PET-OMat-S (machine-learned potential) gives orthorhombic NiCoB (space group Ima2, #46) a formation enthalpy of -0.24 eV atom⁻¹. r2SCAN meta-GGA predicts that Cd2SSe (space group Cm) has a formation enthalpy of -0.77 eV atom⁻¹. DFT (PBEsol) gives monoclinic Al6Ni2TaTi3 (space group P2/m, #10) a formation enthalpy of -0.44 eV atom⁻¹. SevenNet-l3i5 (machine-learned potential) predicts that trigonal Sn3AlLi4Sr4 (space group P3m1, #156) has a formation enthalpy of -0.43 eV atom⁻¹. PET-MAD-S 1.6+D3(BJ) (machine-learned potential) gives monoclinic SnGeSb4Te8 (space group Cm, #8) a formation enthalpy of -0.15 eV atom⁻¹. r2SCAN meta-GGA gives monoclinic Ti2ZrHf2N5 (space group C2/m, #12) a formation enthalpy of -1.89 eV atom⁻¹. DFT-LDA gives orthorhombic GaAlIn6Te8 (space group Amm2, #38) (remark: doubtful: it includes the strain energy of another functional's geometry) a formation enthalpy of -0.22 eV atom⁻¹. DFT-LDA gives Al3B3N3SbP2 (space group P-62m) (remark: doubtful: it includes the strain energy of another functional's geometry) a formation enthalpy of -0.41 eV atom⁻¹. As measured, In2Te5 (phase not stated) has a formation enthalpy of -191.7 kJ/mol, or -0.2838 eV/atom. r2SCAN meta-GGA predicts that tetragonal In2Te5 (space group I4/m, #87) (remark: doubtful: it includes the strain energy of another functional's geometry) has a formation enthalpy of -0.31 eV atom⁻¹. In experiments on SiO2 (P3221), the formation enthalpy is -910.9 kJ/mol, or -3.147 eV/atom (low quartz (α-quartz), 298 K). DFT-LDA predicts that low quartz (SiO2) has a formation enthalpy of -3.02 eV atom⁻¹. SevenNet-l3i5 (machine-learned potential) predicts that orthorhombic AlScO3 (space group Imma, #74) has a formation enthalpy of -3.19 eV atom⁻¹. PET-MAD-S 1.6 (machine-learned potential) predicts that cubic PdRbCsCl6 (space group F-43m, #216) has a formation enthalpy of -1.45 eV atom⁻¹. DFT (PBE) predicts that ilmenite-type LiAsO3 has a formation enthalpy of -1.58 eV atom⁻¹. MACE-MPA-0 (machine-learned potential) gives rhombohedral Ga3AlO6 (space group R3, #146) a formation enthalpy of -2.28 eV atom⁻¹. In the lab, MoTe2 (P21/m) shows a formation enthalpy of -84 kJ/mol (powder, 298.15 K, quoted from O'Hare and Hope). DFT-LDA gives 2H-MoTe2 (space group P63/mmc, #194) a formation enthalpy of -0.32 eV atom⁻¹. DFT (PBEsol) predicts that monoclinic AlGaInAs3 (space group Cm, #8) (remark: doubtful: it includes the strain energy of another functional's geometry) has a formation enthalpy of -0.30 eV atom⁻¹. Measurements on WN (P-6m2) find a formation enthalpy of -24.5 kJ/mol (δ, WC-type, 298 K). r2SCAN meta-GGA predicts that δ-WN (space group P-6m2) has a formation enthalpy of -0.16 eV atom⁻¹. DFT (PBE) gives tetragonal MoGeSi (space group I4mm, #107) a formation enthalpy of -0.29 eV atom⁻¹. DFT (PBE) predicts that YGa2Sc9N12 (space group C2/m) has a formation enthalpy of -1.52 eV atom⁻¹. MACE-MPA-0 (machine-learned potential) predicts that triclinic GeCO4 (space group P1, #1) has a formation enthalpy of -1.37 eV atom⁻¹. r2SCAN+D3(BJ) gives rhombohedral BiSbSe2S (space group R3m, #160) (remark: doubtful: it includes the strain energy of another functional's geometry) a formation enthalpy of -0.34 eV atom⁻¹. DFT (PBE) gives RbKCl2 (space group P4/mmm) a formation enthalpy of -1.99 eV atom⁻¹. DFT-LDA gives trigonal Mo3TiN4 (space group P-3m1, #164) a formation enthalpy of -1.14 eV atom⁻¹. r2SCAN+rVV10 gives Ga2AlN3 (space group Pm) (remark: doubtful: it includes the strain energy of another functional's geometry) a formation enthalpy of -1.06 eV atom⁻¹. DFT (PBE) predicts that a 2D sheet of monoclinic Ge2SSe (space group P21/m, #11) (1 layer) (remark: doubtful: it includes the strain energy of another functional's geometry) has a formation enthalpy of -0.22 eV atom⁻¹. PBE+D3 predicts that hexagonal GaInSe2 (space group P63mc, #186) (remark: doubtful: it includes the strain energy of another functional's geometry) has a formation enthalpy of -0.54 eV atom⁻¹. r2SCAN+rVV10 predicts that a 2D sheet of monoclinic MoWS4 (space group Cm, #8) (1 layer) (remark: doubtful: it includes the strain energy of another functional's geometry) has a formation enthalpy of -0.95 eV atom⁻¹. PET-OMAD-S (machine-learned potential) predicts that InGaS3 (space group C2/m) has a formation enthalpy of -0.63 eV atom⁻¹. r2SCAN+D3(BJ) gives hexagonal CuLiS (space group P63/mmc, #194) a formation enthalpy of -0.85 eV atom⁻¹. PET-OMat-S (machine-learned potential) predicts that orthorhombic BiAgSCl2 (space group Cmcm, #63) has a formation enthalpy of -0.72 eV atom⁻¹. DFT-LDA predicts that a sheet of TiSnSe4 (space group P2/m) (1 layer) (remark: doubtful: it includes the strain energy of another functional's geometry) has a formation enthalpy of -0.64 eV atom⁻¹. DFT (PBE) gives orthorhombic Ni2CuCo3Rh2 (space group Fmm2, #42) a formation enthalpy of 0.08 eV atom⁻¹.